DFT results

We ran DFT-r2SCAN on Ce₂Cr₂Si₂C in C2/m and found that its electric field gradient (EFG) V_zz at chromium nuclei is -2.78 ×10²¹ V/m², its Cr quadrupolar asymmetry parameter η_Q is 0.07, its magnitude of C_Q(Cr) is 10.1 MHz, its highest-frequency Cr NQR line is 5.04 MHz, its electric field gradient (EFG) V_zz at silicon nuclei is 3.54 ×10²¹ V/m² and its Si quadrupolar asymmetry parameter η_Q is 0.10. We ran DFT-r2SCAN on MoCoNi in Imm2 and found that its electric field gradient (EFG) V_zz at molybdenum nuclei is -0.43 ×10²¹ V/m², its Mo quadrupolar asymmetry parameter η_Q is 0.52, its magnitude of C_Q(Mo) is 0.229 MHz, its highest-frequency Mo NQR line is 0.066 MHz, its electric field gradient (EFG) V_zz at cobalt nuclei is -5.74 ×10²¹ V/m² and its Co quadrupolar asymmetry parameter η_Q is 0.28. We ran r2SCAN+rVV10 on V₂O₅ in C2/m and found that its electric field gradient (EFG) V_zz at vanadium nuclei is -1.13 ×10²¹ V/m², its V quadrupolar asymmetry parameter η_Q is 0.98, its magnitude of C_Q(V) is 1.42 MHz and its highest-frequency V NQR line is 0.274 MHz. In the lab, V2O5 (Pmmn) shows a field gradient asymmetry of 0.04 (for V, by nuclear magnetic resonance, on a single crystal) and a quadrupole coupling of 0.805 MHz (for V, for ⁵¹V, by nuclear magnetic resonance, on a single crystal). We ran DFT-r2SCAN on Ra₅HO₄ in C2/m and found that its electric field gradient (EFG) V_zz at hydrogen nuclei is -0.02 ×10²¹ V/m².